CsVF3 in Pm-3m by hybrid DFT (HSE06) -> average volume per atom 15.8 Å³/atom
Zn4SSe2Te in I-42m, uniaxial [001] strain of -3% by DFT (LDA) -> average volume per atom 22.1 Å³/atom
cubic ZnSe by PET-MAD-S 1.6 (machine-learned potential) -> average volume per atom 22.7 Å³/atom; vs lab value: volume = 22.55 Å³/atom (diffraction)
Zr2SSe2Te in Pm, uniaxial [001] strain of +2.4% by rVV10 -> average volume per atom 27.5 Å³/atom